Calculated properties

| Compound | Symmetry | Case | Theory | Remark | Result | measured |
|---|---|---|---|---|---|---|
| ordered Rb₀.₆Na₀.₄Br | I4/mmm | - | SevenNet-l3i5 (machine-learned potential) | - | cell volume per atom 38 A^3/atom | - |
| HfWCSi | R3m | (0001) plane strained biaxially by +1.6%, remaining dimensions unchanged | GGA-PBEsol | - | mean density of states in a window of roughly ±0.2 eV centred on E_F 0.368 states/eV per atom; mean Fermi velocity ⟨v_F⟩ 3.776 10⁵ m/s; energy relative to the unstrained structure 9.268 meV per atom; ⟨σ_∥⟩ (tension positive) 6.512 GPa | - |
| In7GaTe4Se4 | Pm | - | MACE-MPA-0+D3(BJ) (machine-learned potential) | - | lowest zone-centre optic mode frequency (negative when imaginary) 15.21 cm-1 | - |
| Ta3Mo3C4 | P3m1 | - | GGA-PBE | - | lattice constant a 3.116 Å; lattice constant c 29.38 Å; D_calc 11.81 g/cm³; nearest-neighbor distance averaged over all atoms 2.161 Å | - |
| ordered GaTe₀.₅Se₀.₅ | P6₃mc | +1.5% biaxial strain parallel to (0001) | r2SCAN+rVV10 | without LO-TO splitting | highest Γ-point phonon frequency 290 cm-1 | - |
| cubic barium zirconium oxide | - | - | PET-MAD-S 1.6 (machine-learned potential) | - | cell volume per atom 15 A^3/atom | volume 14.73 Å³/atom (diffraction) |
| ordered WS₀.₅Se₀.₇₅Te₀.₇₅ | P3m1 | - | rVV10 | - | stiffness matrix element C44 15.04 GPa; polycrystalline Poisson's ratio ν (Hill average) 0.232 | - |
| CuAu-ordered Ga₀.₅Al₀.₅N | - | - | GGA-PBEsol | - | energy difference ΔE with respect to the Cm phase 10.07 meV per atom | - |
| YIn₄N₅ | I4/m | +0.75% biaxial strain parallel to (001) | GGA-PBEsol | - | computed minimum direct energy gap 0.728 eV | - |
| Ca₂OsGaO₆ | Fm3̄m | - | r²SCAN | not the ground state | largest single-site spin moment (m_max) 1.343 μ_B | - |
| InGa2AlSb4 | Cm | +0.5% uniaxial strain along [100] | GGA-PBE | - | lattice constant a 14.90 Å; lattice constant b 4.467 Å; lattice constant c 7.745 Å; D_calc 5.028 g/cm³; nearest-neighbor distance averaged over all atoms 2.713 Å; minimum first-shell coordination distance d_min of Al 2.698 Å | - |
| CaCdAsCl | P6̄m2 | - | PET-OMAD-S (machine-learned potential) | - | ΔH_f -1.1 eV atom⁻¹ | - |
| bismuth orthotantalate | I4₁/amd | uniaxial strain ε = -3% along [001] | GGA-PBEsol | - | lattice constant a 7.527 Å; lattice constant c 6.560 Å; D_calc 8.111 g/cm³; nearest-neighbor distance averaged over all atoms 1.939 Å; minimum first-shell coordination distance d_min of O 1.850 Å; longest O–X distance (X = first-shell neighbor) 1.850 Å | unstrained BiTaO4 (phase not stated): density 9.149 g/cm³ (from XRD lattice parameters) |
| Ga₃AsSb₂ | Cc | ordered variant in P1 | GGA-PBEsol | - | cell volume per atom 27 A^3/atom | - |
| BaTaO₃ | Pm3̄m | +1% biaxial strain parallel to (111) | r2SCAN+rVV10 | - | mean density of states in a window of roughly ±0.2 eV centred on E_F 0.234 states/eV per atom; energy relative to the unstrained structure 2.435 meV per atom; ⟨σ_∥⟩ (tension positive) 3.084 GPa | - |
| CdZn3O4 | P3m1 | -0.75% biaxial strain in the (0001) plane | MACE-MPA-0 (machine-learned potential) | - | cell volume per atom 13 A^3/atom | - |
| cadmium(II) telluride | - | +1% biaxial strain parallel to (111) | CHGNet 0.3.0+D3(BJ) (machine-learned potential) | - | energy relative to the unstrained structure 0.123 meV per atom; ⟨σ_∥⟩ (tension positive) 0.020 GPa | - |
| VSi₃C₄ | P3m1 | fixed NbSi₃C₄ cell | rev-vdW-DF2 | - | computed energy gap 0.0 eV | - |
| B₆N₅Sb | Amm2 | - | GFN1-xTB (tight binding) | - | cell volume per atom 10 A^3/atom | - |
| ZrNi₃GeSi₃ | Pm | - | MACE-MPA-0 (machine-learned potential) | without LO-TO splitting | highest Γ-point phonon frequency 395 cm-1 | - |
| KScSn₂O₆ | Amm2 | - | r²SCAN | - | computed energy gap 2.0 eV | - |
| Ca₂SbTaO₆ | I4/m | - | RPBE | - | average electron effective mass 0.54 m0 | - |
| Fe₂W Laves phase | - | +3.6% shear, axes [0001] and [11̄00] | GGA-PBEsol | doubtful | mean density of states in a window of roughly ±0.4 eV centred on E_F 1.167 states/eV per atom; spin polarisation of the electronic states near the Fermi level 6.44 %; largest single-site spin moment (m_max) 1.031 μ_B; energy relative to the unstrained structure 6.299 meV per atom; stress in shear 4.708 GPa | - |
| MgCd₂Zn₃O₆ | Cm | +2.4% biaxial strain parallel to (100) | PBEsol+D3(BJ) | - | computed minimum direct energy gap 0.482 eV | - |